Calculated properties

ordered In0.75Ga0.25Se in R3m was studied in r²SCAN+D3(BJ), where its calculated band gap equals 0.79 eV.

Within r²SCAN, HfCoNiSi3 in R3m (remark: without LO-TO splitting) is found to have a maximum zone-center phonon frequency (no LO-TO splitting) of 348 1/cm.

Heusler TiRu2Sn in Fm-3m was studied in DFT-LDA, where its volume per atom equals 14.7 A^3/atom.

Within GGA-PBEsol, AsGaInP in P-4m2 (+0.75% uniaxial strain along [001]) is found to have an E_strained − E_unstrained of 0.288 meV atom⁻¹ and a uniaxial stress σ (positive in tension) of 0.518 GPa.

Within r²SCAN, Au2Mg2Y in I4/mmm is found to have a volume per atom of 21.3 A^3/atom.

zhangpeishanite (BaClF) was studied in HSE12s, where its calculated minimum vertical band gap equals 6.973 eV.

Within MACE-MPA-0 (machine-learned potential), Ba2NbO4 in I4/mmm is found to have an arithmetic mean of the Voigt and Reuss shear moduli of 43.59 GPa, a Young's modulus (Voigt–Reuss–Hill average) of 110.6 GPa, a C11 of 170.7 GPa, a C12 of 35.73 GPa, a C13 of 49.00 GPa and a C33 of 114.5 GPa.

Within PBEsol+SOC, CuPt-type AgPt is found to have a DOS within ~0.2 eV of E_F of 0.450 states/eV per atom.

Within HSE, GaPtW6 in Pm-3 (remark: without LO-TO splitting) is found to have a maximum zone-center phonon frequency (no LO-TO splitting) of 268 1/cm.

Within DFT-LDA, TiNbMo2 in Pm is found to have a volume per atom of 15.6 A^3/atom.

Measurements on unstrained AuCa3N (Pm-3m) find a volume of 22.42 Å³/atom (diffraction). Within GGA-PBEsol, cubic antiperovskite AuCa3N (-1.2% uniaxial strain along [001]) is found to have a volume per atom of 21.5 A^3/atom.

Within GGA-PBEsol, Ge2LaO10Sc2Y in C2 (remark: doubtful: the cell and its end members may not have kept one structure) is found to have a ΔH_mix relative to LaScGeO5 (C2/c) and YScGeO5 (C2/c) of -0.049 meV atom⁻¹.

Within OFR2, CoOTe in P4/nmm is found to have a total magnetic moment per atom of 0.76 μB/atom.

C2TiV2 in Immm was studied in PET-OMAD-S (machine-learned potential), where its volume per atom equals 10.8 A^3/atom.

In the lab, CrSn2 (Fddd) shows a volume of 19.68 Å³/atom (diffraction). Within SCAN, CrSn2 in I4/mmm is found to have a volume per atom of 18.3 A^3/atom.

Within HLE17, AlBa2O6Ta in Fm-3m (at 10 GPa) is found to have a calculated band gap of 3.84 eV.